DFT results

Compound	Symmetry	Case	Method	Result	measured
wurtzite-stannite Cu2ZnGeS4	-	-	r²SCAN	calculated energy band gap 0.92 eV	band gap = 2.25 eV (wurtz-stannite, direct)
SrRh4P3	No. 123	under +3.6% shear between [110] and [001]	MACE-MPA-0 (machine-learned potential)	strain-induced change in total energy 1.269 meV atom⁻¹; shearing stress 0.698 GPa	-
C22H19NOSe	No. 1	P = 3 GPa	HSE06+D3(BJ)	V/N 8.6 Å3/atom	C22H19NOSe (P1) at ambient pressure: volume = 10.32 Å³/atom (100 K, diffraction)
AuPTe	No. 8	uniaxially strained by -1.2% along [010]	WC	calculated energy band gap 0.00 eV	-